Computed values

CoPtCu$_{2}$ [Pmmm, #47], in the CoPtNi$_{2}$ lattice / DFT-PBEsol / net spin moment: 0.50 μ_B/atom
VRh2Sn [I4/mmm], +0.5% biaxial strain in the (001) plane / DFT-r2SCAN / average volume per atom: 15.3 A^3/atom [observed: unstrained VRh2Sn (I4/mmm): volume 15.04 Å³/atom (diffraction)]
molybdenum diarsenide [C2/m, #12] / DFT-r2SCAN / average volume per atom: 17.0 A^3/atom [observed: MoAs2 (C2): volume 16.77 Å³/atom (diffraction)]
Hf$_{2}$ZrSnSe$_{8}$ [P2/m, #10], in the Hf$_{2}$ZrSnS$_{8}$ lattice / PBE+D3(BJ) / mean nearest-neighbour distance: 2.642 angstrom / mean Se-site bond distance (CN = 3): 2.649 angstrom
InGaTe2, sheet / HSEsol / calculated lowest direct band-gap energy E$_{dir}$: 1.843 eV
Si$_{3}$Ge$_{5}$ [P-43m, #215], (001) biaxial strain, ε = -0.5% / CHGNet 0.3.0 (machine-learned potential) / E(ε) − E(0): 0.008 meV per atom / average in-plane stress (tensile positive): -0.024 GPa
RuB2 [Pmmn], +2.4% biaxial strain in the (001) plane / DFT-r2SCAN / unit cell dimension a: 2.940 angstrom / unit-cell parameter b: 4.752 angstrom / c-axis lattice parameter: 3.999 angstrom / volumetric mass density: 7.293 g/cm3 / mean nearest-neighbour distance: 1.978 angstrom / shortest Ru–neighbor distance in the first coordination shell: 2.154 angstrom [observed: RuB2 (Pmmn): a = 2.866 Å (powder XRD, on the paper's own axes); unstrained RuB2 (Pmmn): density 7.567 g/cm³ (X-ray)]
Ga$_{3}$As$_{2}$N, sheet / DFT (LDA) / ionization energy: 4.80 eV